Zr4Fe4Si7 (I4/mmm): calculated and measured properties

Volume
- calculated, r²SCAN: 14.34 Å³/atom
- expt.: 14.46 Å³/atom (diffraction)